First-principles data

r²SCAN gives AgAl3 in Pmmm a density of 4.799 g/cm3, an average nearest-neighbor distance ⟨dNN⟩ of 2.812 angstrom, a lattice constant a of 2.812 angstrom, a unit-cell edge length b of 4.029 angstrom and an average distance from the Ag site to its 12 nearest neighbors of 2.860 angstrom. HSE06 predicts that Sc₂CuGa₃ in P3m1 (in the unit cell of Sc₂AuGa₃) has a density of states N(E) averaged over approximately EF ± 0.2 eV of 0.170 states/eV per atom. LDA predicts that MgV₂Cl₆ in C2/m (remark: not the ground state; doubtful: it includes the strain energy of another functional's geometry) has a formation energy per atom of -1.5 eV atom⁻¹. BKS (force field) gives SiO2 in I-42d (+2% uniaxial strain along [110]) (remark: doubtful) an energy relative to the unstrained structure of 1.743 meV per atom and a uniaxial stress (tension positive) of 1.700 GPa. r²SCAN predicts that Ga₂S₃ in I4₁md has a mean high-frequency relative permittivity of 4.609, a n∞ (orientational average) of 2.147 and a birefringence (ne − no) of -0.040. Experimentally, Ga2S3 (β, monoclinic, Cc) has a size of the birefringence of 0.0239 (single crystal). Experimentally, Ga2S3 (γ, F-43m) has an electronic permittivity of 5.8 (298 K, infrared reflectivity). HSE06 gives RhIn₂ in P4/mmm (in the unit cell of CoIn₂) a theoretical energy gap of 0.0 eV. r²SCAN+SOC gives TiZrSnC in P-6m2 a density of states N(E) averaged over approximately EF ± 0.2 eV of 0.421 states/eV per atom. MACE-MPA-0 (machine-learned potential) gives HfTaGa in Fmmm (remark: without LO-TO splitting) a maximum zone-center phonon frequency (no LO-TO splitting) of 187 cm-1. GGA-PBEsol gives Ca2PdPt in Fm-3m a resistivity ρ at 300 K of 9 micro-ohm cm. GGA-PBEsol predicts that Na₂AuH₅ in I4mm has a Debye temperature from elastic constants of 248.7 K. r²SCAN+SOC gives In2Ga2Se3S in Pm (remark: doubtful) an electron effective mass m* of 0.39 m_0. PET-MAD-S 1.6 (machine-learned potential) predicts that TiRh₇ in Fm-3m (+3% biaxial (001) strain at constant perpendicular cell length) has a lowest zone-center optical phonon frequency (negative if imaginary) of 84.38 cm-1. PET-OMat-S (machine-learned potential) gives GaBP₂ in P-4m2 a lowest zone-center optical phonon frequency (negative if imaginary) of 171.7 cm-1. HISS gives BiTaO4 in I41/a a theoretical direct band gap of 5.417 eV. Measurements on BiTaO4 (P-1) find a band gap of 3.06 eV (powder, UV-vis diffuse reflectance). DD-r²SCANH predicts that Ga4NP2As in I-42m (+1.8% shear strain between [110] and [001]) has a theoretical energy gap of 1.6 eV. HSE06 predicts that LaPdGe2Si in I4mm (remark: without LO-TO splitting) has a maximum zone-center phonon frequency (no LO-TO splitting) of 332 cm-1. HSE06 gives LuTl₂InCl₆ in R3 a theoretical energy gap of 4.5 eV. HSE06 gives Zn4Sn3GeN8 in P1 a distance from Ge to its farthest first-shell neighbor of 1.884 angstrom. GGA-PBEsol predicts that AuAgPb4 in P4/mmm (remark: without LO-TO splitting) has a maximum zone-center phonon frequency (no LO-TO splitting) of 111 cm-1. HISS predicts that MnW₃B₈ in Fmmm (remark: not the ground state) has a magnetization M of 0.4 Bohr magnetons per atom. r²SCAN gives InGa₅Bi₆ in P3m1 (P = 8 GPa) a V/N of 29 Å³ per atom. PET-MAD-S 1.6 (machine-learned potential) gives Ag₃PS₄ in Pmn2₁ ((100) in-plane biaxial strain of +1%) a V/N of 22 Å³ per atom. In experiments on unstrained Ag3PS4 (Pmn21), the volume is 21.32 Å³/atom (diffraction). r²SCANh predicts that CdHgSe₂ in P-4m2 (P = 8 GPa) has a theoretical direct band gap of 0.812 eV. GGA-PBEsol predicts that Y6Zn4AlGa in C2/m has a density of states N(E) averaged over approximately EF ± 0.4 eV of 0.789 states/eV per atom, an isotropic shear modulus μ (Hill approximation) of 38.81 GPa, a Hill Young's modulus EH of 97.81 GPa, an ω_max(Γ) of the simulation cell of 250.6 cm-1, an E_mix (ref. Y₃Zn₂Ga and Y₃Zn₂Al, both P-3m1) of -0.260 meV per atom and a Poisson's ratio from the Hill-averaged bulk and shear moduli of 0.260.